First-principles data

Fe$_{6}$NbGe$_{6}$ in #191, spins ferromagnetic
functional: revPBE
density of states within about 0.4 eV of the Fermi level: 0.803 states/eV per atom
spin polarisation near the Fermi level: -24.12 %
largest spin moment on one atom: 2.119 μB
experiment: Fe6NbGe6 (P6/mmm): ordered moment = 2.05 μB (for Fe, 2 K, powder neutron diffraction)

Nb$_{2}$RuN$_{3}$ in #189
functional: PBE
density of states within about 0.4 eV of the Fermi level: 0.784 states/eV per atom

Sn$_{2}$W$_{2}$SSe$_{7}$ in #156
functional: LDA
density of states within about 0.4 eV of the Fermi level: 0.291 states/eV per atom

Nb$_{2}$TaC$_{3}$ in #156, on the lattice of TaNb2N3
functional: PBEsol
remark: doubtful: the average over energy may be far from the value at the Fermi level itself, and can even change the other way
density of states within about 0.4 eV of the Fermi level: 0.638 states/eV per atom

VNb2TaO8 in P2/m, -2% uniaxial strain along [100]
functional: BLYP
remark: doubtful
density of states within about 0.4 eV of the Fermi level: 0.461 states/eV per atom
spin polarisation near the Fermi level: 32.38 %
largest spin moment on one atom: 1.747 μB

Sn$_{7}$Ir$_{5}$ in #107
functional: PBEsol
remark: doubtful
density of states within about 0.4 eV of the Fermi level: 0.373 states/eV per atom

SnGeSe4 in P-3m1, +1.5% shear strain between [0001] and [1-100]
functional: RPBE+D3
density of states within about 0.4 eV of the Fermi level: 0.248 states/eV per atom

Sn$_{4}$Na$_{9}$ in #63, +2% biaxial strain in the (001) plane
functional: PBEsol
density of states within about 0.4 eV of the Fermi level: 0.291 states/eV per atom
energy relative to the unstrained cell: 3.669 meV/atom
mean in-plane stress, positive in tension: 1.016 GPa

violarite (Ni$_{2}$FeS$_{4}$), -1.5% biaxial strain in the (110) plane, other dimensions held
functional: PBE
density of states within about 0.4 eV of the Fermi level: 0.514 states/eV per atom

Nb$_{5}$ZrCN$_{5}$ in #156, +3% uniaxial strain along [11-20]
functional: r2SCAN
density of states within about 0.4 eV of the Fermi level: 0.265 states/eV per atom
energy relative to the unstrained cell: 13.37 meV/atom
uniaxial stress, positive in tension: 13.60 GPa

Na7MnAs4 in P-42m, at 1 GPa
functional: PBEsol
remark: doubtful
density of states within about 0.4 eV of the Fermi level: 0.399 states/eV per atom
spin polarisation near the Fermi level: 61.87 %

Fe$_{3}$Ta$_{3}$S$_{8}$ in #166, on the lattice of Ru3Fe3S8
functional: PBE
remark: doubtful
density of states within about 0.4 eV of the Fermi level: 0.690 states/eV per atom
spin polarisation near the Fermi level: -29.72 %
largest spin moment on one atom: 1.865 μB

Ni7AuIn4 in P-6m2
functional: PBEsol
density of states within about 0.4 eV of the Fermi level: 0.683 states/eV per atom

NiPtFeMn in #25, -1.5% biaxial strain in the (001) plane
functional: PBE
density of states within about 0.4 eV of the Fermi level: 0.957 states/eV per atom
largest spin moment on one atom: 3.487 μB
energy relative to the unstrained cell: 5.617 meV/atom
mean in-plane stress, positive in tension: -4.469 GPa

Ti3NiSi8 in Cmmm
functional: PBEsol
density of states within about 0.4 eV of the Fermi level: 0.469 states/eV per atom

MoW$_{2}$O$_{9}$ in #123, at 4 GPa
functional: LDA
density of states within about 0.4 eV of the Fermi level: 0.226 states/eV per atom

SnSi$_{11}$ in #156, -0.75% biaxial strain in the (0001) plane
functional: rSCAN
density of states within about 0.4 eV of the Fermi level: 0.061 states/eV per atom

Mo$_{2}$WTaSe$_{8}$ in #187, -1.5% biaxial strain in the (11-20) plane
functional: PBE+D3(BJ)
density of states within about 0.4 eV of the Fermi level: 0.205 states/eV per atom
energy relative to the unstrained cell: 3.963 meV/atom
mean in-plane stress, positive in tension: -2.057 GPa

WTaSe$_{4}$ in #12, +3% biaxial strain in the (100) plane
functional: optB88-vdW
remark: doubtful
density of states within about 0.4 eV of the Fermi level: 0.459 states/eV per atom

Mo$_{2}$Nb$_{2}$Se$_{7}$Te in #156
functional: PBE+D3(BJ)
density of states within about 0.4 eV of the Fermi level: 0.389 states/eV per atom
shear modulus (Hill average): 30.00 GPa
Young's modulus (Hill average): 75.65 GPa
elastic constant C11: 157.2 GPa
elastic constant C12: 43.27 GPa
elastic constant C13: 13.57 GPa

Ti$_{2}$W$_{2}$C$_{3}$Si in #164
functional: PBEsol
density of states within about 0.4 eV of the Fermi level: 0.400 states/eV per atom

VInSe$_{4}$ in #31, -0.8% biaxial strain in the (001) plane
functional: LDA
remark: doubtful: the average over energy may be far from the value at the Fermi level itself, and can even change the other way
density of states within about 0.4 eV of the Fermi level: 0.558 states/eV per atom

mu-Co$_{6}$Nb$_{7}$, +1.5% biaxial strain in the (0001) plane, other dimensions held
functional: LDA
density of states within about 0.4 eV of the Fermi level: 1.163 states/eV per atom

Nb2W2Se5Te3 in P3m1
functional: PBE
density of states within about 0.4 eV of the Fermi level: 0.444 states/eV per atom

Hf3Nb4C3N4 in Cm
functional: r2SCAN
density of states within about 0.4 eV of the Fermi level: 0.313 states/eV per atom

MoTaTi$_{2}$Se$_{8}$ in #25, +2.4% biaxial strain in the (010) plane
functional: LDA
density of states within about 0.4 eV of the Fermi level: 0.570 states/eV per atom
energy relative to the unstrained cell: 14.09 meV/atom
mean in-plane stress, positive in tension: 4.487 GPa

m-Ni$_{4}$B$_{3}$, +1% biaxial strain in the (100) plane
functional: PBE
density of states within about 0.4 eV of the Fermi level: 0.447 states/eV per atom
energy relative to the unstrained cell: 1.593 meV/atom
mean in-plane stress, positive in tension: 3.117 GPa

AlAgTe$_{2}$ in #6
functional: PBE
remark: doubtful: the average over energy may be far from the value at the Fermi level itself, and can even change the other way
density of states within about 0.4 eV of the Fermi level: 0.459 states/eV per atom

In$_{3}$PSb$_{2}$ in #69
functional: LDA
remark: doubtful: the cell's symmetry or starting geometry may have kept it from a lower structure
density of states within about 0.4 eV of the Fermi level: 0.566 states/eV per atom

W$_{2}$C in #60
functional: PBEsol
density of states within about 0.4 eV of the Fermi level: 0.478 states/eV per atom
energy relative to the P-31m structure: -16.52 meV/atom

V$_{4}$MgO$_{8}$ in #216
functional: PBE
density of states within about 0.4 eV of the Fermi level: 0.476 states/eV per atom
spin polarisation near the Fermi level: 59.48 %
largest spin moment on one atom: 1.303 μB

Al$_{2}$B$_{4}$N$_{5}$As in #156
functional: optB88-vdW
remark: doubtful: the k-mesh, or the interpolation on it, may be too coarse
density of states within about 0.4 eV of the Fermi level: 0.160 states/eV per atom